{"formula": "Ta9Ru7", "sg": "Pm-3m", "xc": "r²SCAN", "shear modulus μ [GPa]": 59, "modulus of elasticity [GPa]": 164}
{"formula": "AgScO2", "sg": "Pna21", "case": "(001) surface", "xc": "r²SCAN", "surface energy σ [J m-2]": 0.98}
{"formula": "SmAl2C2", "sg": "Pnma", "xc": "r²SCAN", "second-largest principal plasma energy ħω_p as a fraction of the largest": 0.77, "fraction of incident solar radiation absorbed by a flat surface [%]": 59, "luminous transmittance in daylight (200 nm film) [%]": 3, "plasmonic figure of merit −ε′/ε″ at 555 nm": 0.00, "555 nm reflectivity [%]": 25, "polarization contrast in reflectance at 555 nm [points]": 4}
{"formula": "Be2SnGeP4(211)", "sg": "I-4", "xc": "r²SCAN", "remark": "may be polar", "surface energy σ [J m-2]": 1.16}
{"formula": "rock-salt ScBi", "sg": "Fm-3m", "xc": "phonons alone in PBEsol, at 300 K, with spin-orbit coupling", "electron-phonon resistivity at room temperature (SOC included) [uOhm cm]": 22.40, "electron mean free path λ at room temperature (with SOC) [nm]": 17.4}
{"formula": "CuSbS2", "sg": "C2/c", "xc": "r2SCAN+rVV10", "D_calc [g/cm3]": 4.98, "energy of cohesion [eV atom⁻¹]": 3.57, "lab value": "CuSbS2 (chalcostibite, Pnma): density 4.95 g/cm³ (natural mineral)"}
{"formula": "Nb3Si2B2", "sg": "Immm", "xc": "r²SCAN", "atomic volume [Å3/atom]": 12.7}
{"formula": "LiAuGa2Te4", "sg": "I-42m", "case": "temperature: 600, bands: hse06, carriers: electrons, doping: 19", "xc": "phonons at Γ and the response to a field (r2SCAN+rVV10)", "static dielectric constant used in AMSET": 12.9, "effective phonon energy for polar optical scattering [meV]": 17}
{"formula": "ordered Hf0.75Zr0.25C", "sg": "Cmmm", "xc": "Ziman's formula (on r2SCAN's electron-phonon coupling, with PBEsol's spin-orbit correction)", "temperature coefficient of resistivity (TCR) due to electron-phonon scattering at room temperature [% per K]": 0.508}
{"formula": "ZnGa2GeN4", "sg": "Pc", "xc": "G0W0 with spin-orbit coupling", "calculated bandgap energy [eV]": 3.25, "lab value": "ZnGa2GeN4 (alloy, P63mc): band gap 3.02 eV"}
{"formula": "OF2", "sg": "Imm2", "xc": "the Bethe-Salpeter equation for an X-ray absorption spectrum (on r2SCAN's bands)", "σ_abs at the first O K-edge XAS peak (BSE) [Mb]": 9.78}
{"formula": "ordered PbSe0.5S0.5", "sg": "R-3m", "xc": "HSE06", "calculated minimum direct band gap [eV]": 0.76, "lab value": "PbSe0.5S0.5 (alloy, Fm-3m): band gap 0.33 eV (300 K)"}
{"formula": "Pd5GaI2", "sg": "I4/mmm", "xc": "r2SCAN, with independent particles", "extinction coefficient k of the film at 193 nm": 1.27, "film RI at 193 nm": 1.87}
{"formula": "MnTiO4", "sg": "Cmmm", "xc": "r2SCAN+U", "αV/3 (r2SCAN+U, full QHA, 300 K) [10⁻⁶/K]": 5.9, "fraction of the positive contribution to thermal expansion canceled by modes with negative Grüneisen parameters at room temperature (r2SCAN+U) [%]": 2, "phonon thermal conductivity over coefficient of linear thermal expansion (κph/α) at room temperature from r2SCAN+U [MW/m]": 4.19}
{"formula": "Y3N2", "sg": "Pnma", "xc": "r2SCAN, from the optical spectrum", "Drude plasma energy ħω_p [eV]": 2.70}
{"formula": "Li6Mg3CrGe2O12", "sg": "Pm", "xc": "r2SCAN+U", "maximum longitudinal piezoelectric coefficient d33 [pC/N]": 14.5, "maximum longitudinal piezoelectric constant e33 [C/m2]": 1.17, "highest e31,f of a substrate-clamped film [C/m2]": 1.14, "piezoelectric d coefficient for hydrostatic loading [pC/N]": 2.8, "largest shear piezoelectric strain constant [pC/N]": 17.6}